Calculated properties

## Ca₂HfSnN₄ (R3̄m, #166)
r²SCAN+rVV10 results
magnetic moment per atom: 0.00 μ_B/atom

## Sr4TiTa3O12 (Cmmm)
r2SCAN results
smallest principal value of ħω_p: 4.12 eV
Ep,mid/Ep,max of the three principal plasma energies: 0.99
integrated solar absorptance A_sol of an optically flat surface: 42 %
visible light transmittance of a film 10 nm thick: 95 %
LSPR quality factor −ε′/ε″ (λ = 633 nm): 2.18
R(633 nm): 65 %

## BaW₆Br₃Cl₁₁ (P2₁, #4)
r2SCAN results
volume: 31.1 Å³/atom

## Ca₃Cu₅O₈ (P4/mmm, #123)
r²SCAN+U results
remark: the magnetic order is undecided
largest local moment: 0.67 Bohr magnetons
net magnetization: 0.06 T
energy advantage of parallel spin alignment over the best alternative arrangement: -129.6 meV per magnetic atom

## ThTe2 (R-3m)
HSE06+D3 results
heat of formation: -1.26 eV/atom

## V2MoN3 (P-62m)
r2SCAN results
magnetic moment per atom: 0.00 μ_B/atom

## ScNiAs (F4̄3m, #216)
HSE06 results
computed minimum direct band gap: 1.63 eV
ρ: 6.12 g/cm³
signed distance to the hull of all other phases (positive above): 12 meV atom⁻¹

## Ti6Ni17Si7 (Fm-3m)
r2SCAN results
Fermi velocity vF: 1.81 10⁵ m/s

## rocksalt PdH
r2SCAN results
volume: 8.6 Å³/atom
measured: volume = 8.52 Å³/atom (diffraction)

## Rb₃KBa₂Cu₂ (P3m1, #156)
r2SCAN results
bulk modulus: 7 GPa

## ZnIn₂SnO₆ (R3, #146)
r2SCAN results
shear modulus of elasticity: 62 GPa
Young's modulus of elasticity: 166 GPa

## Ba₃Y₄O₉ (P6₃22, #182)
r2SCAN results
heat of formation: -3.44 eV/atom

## Mn₁₀FeGe₉N₂₀ (I4̄, #82)
r2SCAN results
largest local moment: 3.79 Bohr magnetons
net magnetization: 0.10 T
abs(P(EF)): 80 %
energy advantage of parallel spin alignment over the best alternative arrangement: -305 meV per magnetic atom

## Tl₂BaSnTe₄ (P4̄2₁c, #114), temperature: 300
r²SCAN+rVV10 results
phonon thermal conductivity along the c axis at 300 K from r2SCAN Boltzmann transport calculations: 0.24 W m⁻¹ K⁻¹

## BaGe₂Sb₂ (P4₂mc, #105)
r2SCAN results
shear modulus of elasticity: 24 GPa
Young's modulus of elasticity: 60 GPa

## Cr3O4 (I41/amd)
r²SCAN+U results
remark: the magnetic order is undecided
largest local moment: 3.02 Bohr magnetons
net magnetization: 0.00 T

## NaWN₂ (P6₃/mmc, #194)
rev-vdW-DF2 results
heat of formation: -0.54 eV/atom

## LiTiCoGe (F4̄3m, #216)
r²SCAN+rVV10 results
volume: 12.0 Å³/atom

## NaCa₂PbSe₃Br(100) slab (Pmmm, #47)
r2SCAN results
E_surf: 0.40 J m-2

## CuHg₂GaSe₄ (I4̄2m, #121)
HSE06 results
volume: 25.6 Å³/atom

## Sc₂AlB₆ (P6/mmm, #191)
r2SCAN results
heat of formation: -0.63 eV/atom

## Ca₁₁Fe₂N₁₀ (Cm, #8), temperature: 300
r2SCAN results
4-phonon to total scattering rate ratio for heat-carrying modes (phonon BTE, r2SCAN, 300 K): 5.5 %
phonon MFP at 50% of cumulative κL at 300 K from the Boltzmann transport equation with r2SCAN: 21.6 nm

## Bi₂PTe₃Br₃ (P31m, #157)
rev-vdW-DF2 results
computed Eg: 0.94 eV

## LiRhGeO₄ (Imma, #74)
r2SCAN results
heat of formation: -1.68 eV/atom